{"formula": "zinc-blende CdTe", "sg": "F-43m", "case": "at 4 GPa", "experiment": "CdTe (F-43m) at ambient pressure: volume = 34.01 Å³/atom (diffraction)", "xc": "PET-OMAD-S (machine-learned potential)", "average volume per atom [Å³/atom]": 32}